Calculated properties

1. ScZrP2 in R-3m: r2SCAN+SOC electronic DOS in a window of about ±0.2 eV centered on the Fermi energy 0.369 states/eV per atom, average electron speed at the Fermi level 6.530 10⁵ m/s
2. Li2SiSe3 in Cc: LDA calculated bandgap 2.4 eV
3. Ga5PAsSb3 in R3m, on the lattice of Al5PAsSb3: r2SCAN electronic DOS in a window of about ±0.2 eV centered on the Fermi energy 0.026 states/eV per atom
4. BaSnTe in P-6m2: HSE06 electronic DOS in a window of about ±0.2 eV centered on the Fermi energy 0.586 states/eV per atom, average electron speed at the Fermi level 4.987 10⁵ m/s
5. AgCNS in R3m, +0.5% uniaxial strain along [1-100]: DSH calculated bandgap 4.9 eV; vs experiment: AgCNS (C2/c): band gap 3.4 eV (powder, nanostructure, diffuse reflectance)
6. BaMgCu2P2 in P-3m1, +1% biaxial strain in the (11-20) plane, other dimensions held: r2SCAN+SOC electronic DOS in a window of about ±0.2 eV centered on the Fermi energy 0.084 states/eV per atom
7. NaGaSeTe in I212121: r2SCAN compression modulus 26 GPa
8. ZnHfN2 in P3m1: r2SCAN ΔE<sub>f</sub> -1.3 eV per atom
9. elemental sodium (Na) in Im-3m, -2.25% (111) biaxial strain: HISS (remark: doubtful: the k-mesh, or the interpolation on it, may be too coarse) E<sub>strained</sub> − E<sub>unstrained</sub> 2.374 meV/atom
10. LaPtZn in P-6m2: optB88-vdW electronic DOS in a window of about ±0.2 eV centered on the Fermi energy 0.632 states/eV per atom, average electron speed at the Fermi level 4.807 10⁵ m/s
11. ordered BeS<sub>0.5</sub>Se<sub>0.5</sub> in I-42d, external pressure of 16 GPa: r2SCAN lattice parameter a 4.787 Å, c-axis lattice parameter 9.570 Å, volumetric mass density 3.909 g/cm^3, mean distance to the closest neighbouring atom 2.048 Å, minimum distance from Be to its nearest neighbors 2.022 Å, longest center-to-vertex distance in the Be coordination polyhedron 2.125 Å
12. Sc<sub>2</sub>InN<sub>3</sub> in Pmmm: PBEsol V/N 12 Å³ per atom
13. In<sub>2</sub>H<sub>2</sub>O<sub>2</sub>SeS in Pm: PBEsol (remark: doubtful) static ε<sub>r</sub> 10
14. Ga<sub>4</sub>Al<sub>3</sub>As<sub>7</sub> in R3m: PET-OMAD-S (machine-learned potential) softest optical mode frequency at q = 0 (negative if unstable) 33.95 1/cm, κ<sub>l</sub>,avg (300 K) 24.86 W/m-K, lattice contribution to the thermal conductivity normal to the c axis at 300 K 27.75 W/m-K, κ<sub>L</sub>,c(300 K) 19.08 W/m-K, isotopically pure lattice thermal conductivity κ<sub>pure</sub> at 300 K, averaged over x, y and z 25.10 W/m-K
15. NiAl<sub>2</sub>S<sub>4</sub> in C2/m: optB86b-vdW (remark: doubtful: it includes the strain energy of another functional's geometry) ΔE<sub>f</sub> -0.9 eV per atom
16. antimony sesquioxide (Sb<sub>2</sub>O<sub>3</sub>) in Fdd2: DSH calculated direct band gap 5.670 eV; vs experiment: Sb2O3 (Pccn): band gap 3.32 eV (powder, UV-Vis diffuse reflectance)